Within GGA-PBEsol, Cu₃Co (Pmm2, No. 25) is found to have a net moment of 0.36 μB/atom. A 2D sheet of BiHfCl was studied in GGA-PBE, where its lattice constant a equals 3.353 Å, its mean distance to the nearest neighbour equals 2.794 Å, its height between the outermost atoms equals 4.243 Å, its shortest distance from Hf to its first shell of neighbours equals 2.616 Å and its longest distance from Hf to its first shell of neighbours equals 2.616 Å. Within GGA-PBE, Pb₄Pt (P4/nbm, No. 125) is found to have a density of states within about 0.2 eV of the Fermi level of 0.532 states/eV per atom. Within GFN1-xTB (tight binding), ReMo₃S₆Se₂ (Cm, No. 8) is found to have a density of states within about 0.4 eV of the Fermi level of 0.235 states/eV per atom. Within GGA-PBE, Cu₅Mg₃O₈ (Pm, No. 6) is found to have a density of states within about 0.4 eV of the Fermi level of 0.718 states/eV per atom, a spin polarisation near the Fermi level of -15.14 % and a largest spin moment on one atom of 0.387 μB. Within MACE-MPA-0 (machine-learned potential), a sheet of BiSbSe3 is found to have a lowest optical phonon at the zone centre (negative if imaginary) of 44.25 cm⁻¹. Within GGA-PBE, TaPb₂FeO₆ (Fm3̄m, No. 225) (remark: not the ground state; doubtful: the gap is so narrow that the bands may be inverted) is found to have a hole mass (harmonic mean over directions) of 0.697 m_e. BiNbLi₂O₆ (R3, No. 146) (R3 ordering, 23% unlike pairs) was studied in SCAN (remark: doubtful: it includes the strain energy of another functional's geometry), where its energy of formation equals -1.86 eV/atom. Within HSE06@PBE, GeSi₂N₄ (Pm, No. 6) (+3% [100] uniaxial strain, lateral dimensions fixed) is found to have a calculated smallest direct gap of 4.983 eV. Within GGA-PBE, SnTl₂Cl₆ (Fm3̄m, No. 225) ((110) biaxial strain, ε_∥ = +1.6%, ε_⊥ = 0) is found to have a calculated smallest direct gap of 2.498 eV. Within GGA-PBEsol, double perovskite TaInSr₂O₆ is found to have a calculated smallest direct gap of 4.251 eV. As measured, TaInSr2O6 (P21/c) has a band gap of 3.84 eV (powder, diffuse reflectance). BiGaTe₄ (P2/m, No. 10) was studied in HSE, where its calculated band gap equals 0.00 eV. Within PBE+D3(BJ), MoW₃S₇Se (P3m1, No. 156) is found to have a volume of 17.7 Å³/atom. PdPtMn₂ (Pmmm, No. 47) (+1.2% strain applied along the [100] axis) was studied in PET-OMat-S (machine-learned potential) (remark: doubtful: it relaxed to a cell whose proportions differ from the given one's by over 8%), where its volume equals 15.2 Å³/atom. Within SevenNet-0 (machine-learned potential), Mn₃Ca₂Ba₂HgO₈ (P4/mmm, No. 123) (remark: without LO-TO splitting) is found to have a top optical phonon of 477 cm-1. A 2D sheet of NbHfS₄ (at the lattice parameters of HfNbSe₄) was studied in GGA-PBEsol, where its mean distance to the nearest neighbour equals 2.499 Å, its height between the outermost atoms equals 2.919 Å and its mean distance from the S site to its 3 nearest neighbours equals 2.517 Å.